First-principles data

| compound | space group | theory | remark | ΔH_f [eV/atom] | observed |
|---|---|---|---|---|---|
| hexagonal Mo2N (dimolybdenum nitride) | No. 194 | LAK | doubtful: it includes the strain energy of another functional's geometry | -0.29 | Mo2N (I41/amd): formation enthalpy = -81.89 kJ/mol (powder, 298 K, combustion calorimetry) |
| HfW3Ge2Si6 | Cm | WC | doubtful: it includes the strain energy of another functional's geometry | -0.31 | - |
| cubic In3Mg | No. 221 | DFT (PBEsol) | - | -0.06 | - |
| trigonal Si2Sn | No. 156 | DFT (PBE) | - | 0.17 | - |
| tetragonal BiGeSbTe4 | No. 119 | DFT-LDA | - | 0.00 | - |
| tetragonal Cd2Ge2Sr | No. 139 | DFT (PBEsol) | - | -0.34 | - |
| CdSn3O4 | P4mm | rev-vdW-DF2 | - | -1.30 | - |
| AuBiSe2 | P3m1 | PBEsol+D3(BJ) | doubtful: it includes the strain energy of another functional's geometry | 0.10 | - |
| trigonal ordered Si0.5Ge0.5 | No. 156 | MS2 | - | 0.04 | - |
| monoclinic N8Si3Zr3 | No. 5 | DFT (PBEsol) | - | -1.28 | - |
| trigonal Se3TaTeZr | No. 156 | MS2 | doubtful: it includes the strain energy of another functional's geometry | -0.91 | - |
| hexagonal Au2CdGeNi2 | No. 187 | PET-OMat-S (machine-learned potential) | - | 0.02 | - |
| LaAgO3 | Pm-3m | WC | - | -1.61 | - |
| trigonal ordered WReS1.5Se2.5 | No. 156 | PW91 | doubtful: it includes the strain energy of another functional's geometry | -0.40 | - |
| monoclinic CuF6NiRb | No. 15 | PBE+U | - | -2.28 | - |
| orthorhombic MoO3 (molybdic oxide) | No. 63 | rVV10 | - | -2.07 | MoO3 (orthorhombic, Pnma): formation enthalpy = -745 kJ/mol (298 K) |
| trigonal HfSSe | No. 156 | PBE+D3(BJ) | - | -1.52 | - |
| tetragonal BiO6Pb2V | No. 123 | DFT (r2SCAN) | not the ground state; doubtful: it includes the strain energy of another functional's geometry | -1.55 | - |
| tetragonal NbO6Pb2Ti | No. 123 | DFT (PBEsol) | - | -2.27 | - |
| K5MnF9 | Pmc21 | PBE+U | - | -2.91 | - |
| orthorhombic Pb2Se3Zn | No. 71 | PET-OMat-S (machine-learned potential) | - | -0.47 | - |
| monoclinic ordered Ga0.5Al0.5N | No. 12 | DFT (PBEsol) | - | -0.89 | - |
| tetragonal Al5InN6 | No. 123 | PET-OMAD-S (machine-learned potential) | - | -1.01 | - |
| monoclinic C5Ge3Si7Zr | No. 6 | DFT (PBEsol) | - | 0.07 | - |